Simulation summary

Q: What does r2SCAN+rVV10 give for P (Cmmm, no. 65)?
A: The V/N is 15.2 Å³ per atom.
Measurements on P (Cmce) find a volume of 19.03 Å³/atom (293 K, diffraction).